Computed values

crystal	symmetry	system	method	calculated Eg [eV]	experiment
GaAl3N4	P3m1	biaxial ε∥ = -1%, (0001) plane	GW (G0W0 from PBEsol)	4.88	Al0.75Ga0.25N (alloy, wurtzite, P63mc): band gap 5.25 eV (film, 300 K, deep-UV photoluminescence)
NbWMoC3	P-6m2	ordered, space group P-6m2, 14% unlike pairs	DFT-r2SCAN	0.00	-
Ti2SnO6	C2	-	rSCAN	4.19	-
VNbC2	P-6m2	biaxial ε∥ = -2%, (0001) plane	DFT (LDA)	0.00	-